Calculated properties

Calculations on GeSi₂N₄ (#11) with rev-vdW-DF2 yield a hole mass (harmonic mean over directions) of 1.090 m_e. With PET-OMAD-S (machine-learned potential), we obtain for Bi₃Ca₂K₅ (#139) (remark: without LO-TO splitting) a highest zone-center phonon of 168 cm-1. With PBE, we obtain for wurtzite GaP (P63mc) a volume of 20.9 Å³/atom. Experimentally, GaP (F-43m) has a volume of 20.24 Å³/atom (diffraction). Calculations on a S(Cl) center in rock-salt silver chloride (#225) (1 in 16) with PBE yield a substitution energy of 1.19 eV. Calculations on a Mn(Ni) center in Cu₂Ni (#225) (1 in 8) with PBE (remark: doubtful: the moment doesn't fit the electron count, so bands are partly filled on this k-mesh) yield a net spin moment of the cell of 3.845 μB and a largest spin moment on one atom of 3.604 μB. Calculations on the (100) surface of SnSi2Ge3 (I-4m2) (6.1 Å film, hydrogen-capped) with PBEsol yield a surface energy relative to the bulk and H2 molecules of 0.290 J/m². With PET-OMat-S (machine-learned potential), we obtain for the (010) surface of K2PtS2 (Immm) (6.9 Å film) a surface energy of 0.36 J/m2. With PBE+D3(BJ), we obtain for a neutral S vacancy in NbWS2Te2 (P-6m2) (24-atom cell, from the pure elements) a formation energy of 3.14 eV. With HSE06@PBE, we obtain for the zinc-blende SiGe(110) surface (6.0 Å film, hydrogen-capped) a calculated smallest direct gap of 2.174 eV. Calculations on GeSiN₂O (#9) with LDA yield an electron effective mass of 0.44 m_e. With optB88-vdW, we obtain for the Pb₂Rh(101) surface (#140) (4.4 Å film) (remark: doubtful: it includes the strain energy of another functional's geometry) a surface energy of 0.61 J/m2. With MACE-MPA-0 (machine-learned potential), we obtain for a Va(Ta)⁰ center (site 1 of 2) in Ta₂ScLuO₈ (#3) (24-atom cell, from the pure elements) a formation energy of 17.63 eV. With PBE, we obtain for NiCoFe₂ (#47) a bulk modulus of 185 GPa. With PBE, we obtain for the (010) surface of zirconium titanate (ZrTiO₄) (#7) (5.0 Å film) a surface energy of 0.68 J/m2. Calculations on the (001) surface of RuO2 (P42/mnm) (6.2 Å film) with PBE yield a density of states within about 0.2 eV of the Fermi level of 0.610 states/eV per atom. With PW91, we obtain for a neutral Zn vacancy in CuZn2InSe4 (I-42m) (32-atom cell, from the pure elements) (remark: doubtful: it includes the strain energy of another functional's geometry) a formation energy of 1.97 eV. Calculations on the (010) surface of CaMgC2N4 (C2/m) (6.9 Å film) with PBE yield a calculated smallest direct gap of 3.394 eV. Calculations on Ru₆LaDyB₄ (#191) with PBE yield a volume of 13.5 Å³/atom. Calculations on AlInMgO₄ (#160) with PBE yield a calculated smallest direct gap of 2.867 eV. With r²SCAN, we obtain for the (110) surface of fluorite-type CoSi2 (Fm-3m) (9.4 Å film) (remark: doubtful: it includes the strain energy of another functional's geometry) a surface energy of 1.93 J/m2. Calculations on a Va(O)⁰ center (site 2 of 3) in Zn₂Cd₃O₅ (#166) (30-atom cell, from the pure elements) with r²SCAN (remark: doubtful: it includes the strain energy of another functional's geometry) yield a formation energy of 3.75 eV. Calculations on a Sb(Ge) center (site 2 of 4) in Ge₂Si₃ (#44) (1 in 12) with r²SCAN (remark: doubtful) yield a substitution energy of 1.12 eV. Calculations on the (0001) surface of geikielite (MgTiO3) (R-3) (9.2 Å film) with HSEsol yield an electron affinity of 1.50 eV. With PBEsol, we obtain for the hexagonal nickel selenide(101̄0) surface (9.5 Å film) a surface energy of 0.65 J/m2.